DFT results

- Zr2ZnN (R-3m): LDA cell volume per atom 15.4 Å3/atom
- ordered Hf0.5Zr0.5PtSe2Te2 (C2/m): rVV10 ρ 7.869 g cm⁻³, ⟨dNN⟩ 2.745 Å, lattice parameter along the a axis 24.81 Å, unit-cell edge length b 3.891 Å, unit-cell parameter c 6.747 Å, conventional-cell β 105.7 deg
- Bi3SbS3Te3 (Pm): MS-B86bl (remark: doubtful: it includes the strain energy of another functional's geometry) E_form -0.18 eV/atom
- Pb6STe5 (P-3m1): LDA lowest zone-center optical phonon frequency (negative if imaginary) 14.76 cm⁻¹
- ordered CdS0.8Te0.2 (R3m): PET-MAD-S 1.6 (machine-learned potential) compression modulus 55 GPa
- PbVAsO6 (P312): PBEsol compression modulus 111 GPa
- NaCu3O2 (P2): MACE-MPA-0 (machine-learned potential) VRH shear modulus G 5.66 GPa, E_Hill 16.49 GPa, Hill-averaged Poisson ratio 0.456, speed of sound (longitudinal, polycrystalline) 3.891 km s⁻¹, polycrystalline transverse sound velocity 1.108 km s⁻¹, elastic-constant Debye temperature TD 153.4 K
- Ba2AuTlO4 (P4/mmm): MACE-MPA-0 (machine-learned potential) lowest zone-center optical phonon frequency (negative if imaginary) -63.85 cm⁻¹
- BaRh3Sn2 (P6/mmm): PBEsol c-axis resistivity–mean free path product 9.664 10⁻¹⁶ Ω m², Hill-averaged Poisson ratio 0.270, speed of sound (longitudinal, polycrystalline) 4.705 km s⁻¹, polycrystalline transverse sound velocity 2.640 km s⁻¹, elastic-constant Debye temperature TD 319.5 K
- BaVN3 (Cmcm), at 8 GPa: PBEsol cell volume per atom 14.1 Å3/atom
- PNO2F6 (Cmmm), at 0.5 GPa: HSE06+D3 lowest zone-center optical phonon frequency (negative if imaginary) 39.56 cm⁻¹
- ordered In0.75Ga0.25As0.5Sb0.5 (C2/m): HSE06 density of states within about 0.2 eV of the Fermi energy 0.405 states/eV per atom, VRH shear modulus G 23.96 GPa, E_Hill 63.44 GPa, Hill-averaged Poisson ratio 0.324, speed of sound (longitudinal, polycrystalline) 3.659 km s⁻¹, polycrystalline transverse sound velocity 1.867 km s⁻¹
- TiHfPtSe6 (P312): vdW-DF2 (remark: without LO-TO splitting) highest optical phonon frequency at Γ 208 cm⁻¹
- Fe3PdN (Pm-3m): rVV10 E_form -0.10 eV/atom
- chalcopyrite ZnSnAs2 (I-42d), -1.6% uniaxial strain along [001]: PET-OMat-S+D3(BJ) (machine-learned potential) cell volume per atom 25.2 Å3/atom; vs experiment: unstrained ZnSnAs2 (I-42d): volume 25.04 Å³/atom (diffraction)
- InGa2Al3As4Sb2 (Cm), -3% uniaxial strain along [100]: PET-OMAD-S (machine-learned potential) strain energy per atom 5.828 meV atom⁻¹, applied uniaxial stress (σ > 0 for tension) -2.401 GPa
- RbNCO (R3m): PBE0 calculated energy band gap 6.37 eV
- Ti3Ta3Al2C4 (P-3m1): PET-MAD-S 1.6 (machine-learned potential) E_form -0.80 eV/atom
- Ca2PdGe (Amm2): r2SCAN ρ(300 K) 51.4 uOhm cm
- Hf4VRu (P4/mmm): r2SCAN (remark: not the ground state) density of states within about 0.2 eV of the Fermi energy 0.833 states/eV per atom, spin polarization near the Fermi level -9.97 %, largest single-site spin moment (m_max) 2.337 Bohr magnetons, directionally averaged bare plasma frequency 3.873 eV, free-carrier plasma energy in the ab plane 4.378 eV, Drude plasma energy ħω_p along the c axis 2.584 eV
- Hf2TeSe (Pc): HSE06 E_form -1.00 eV/atom
- NaK3ZrSe4 (P-43m), on the lattice of NaAg3ZrSe4: PBEsol (remark: without LO-TO splitting) highest optical phonon frequency at Γ 350 cm⁻¹
- Ba2ScHfO6 (Fm-3m): LDA Hill-averaged Poisson ratio 0.271, speed of sound (longitudinal, polycrystalline) 6.146 km s⁻¹, polycrystalline transverse sound velocity 3.445 km s⁻¹, elastic-constant Debye temperature TD 474.4 K
- RhPdZnAl (P4mm): PET-MAD-S 1.6 (machine-learned potential) (remark: without LO-TO splitting) highest optical phonon frequency at Γ 331 cm⁻¹
- Hg2SeTe (I-42d): LDA E_form -0.17 eV/atom
- ordered TiPdAuIn0.5Al0.5 (P-4m2): PBEsol compression modulus 158 GPa
- BaSe3 (P-421m): r2SCAN static k value 13.7
- Mg2Zn2S3Te (Amm2): HSE06 electron band mass 0.22 m_0
- LiMgBi (P6_3mc): r2SCAN reciprocal of the direction-averaged inverse hole effective mass 0.125 m_0
- CaAuSi (Pmma): PET-OMAD-S (machine-learned potential) VRH shear modulus G 28.53 GPa, E_Hill 75.24 GPa, Hill-averaged Poisson ratio 0.319, speed of sound (longitudinal, polycrystalline) 3.951 km s⁻¹, polycrystalline transverse sound velocity 2.039 km s⁻¹, elastic-constant Debye temperature TD 244.9 K
- Ta2Ni4Al3Ge3 (I4/mmm): r2SCAN ρ 9.261 g cm⁻³, ⟨dNN⟩ 2.545 Å, lattice parameter along the a axis 4.025 Å, unit-cell parameter c 19.82 Å, average nearest-neighbor distance around Al (CN = 4) 2.481 Å, average nearest-neighbor distance around Ge (CN = 4) 2.502 Å
- ordered Ge0.75Sn0.25Te (I-42m), on the lattice of Cd3SnTe4: r2SCAN calculated energy band gap 0.00 eV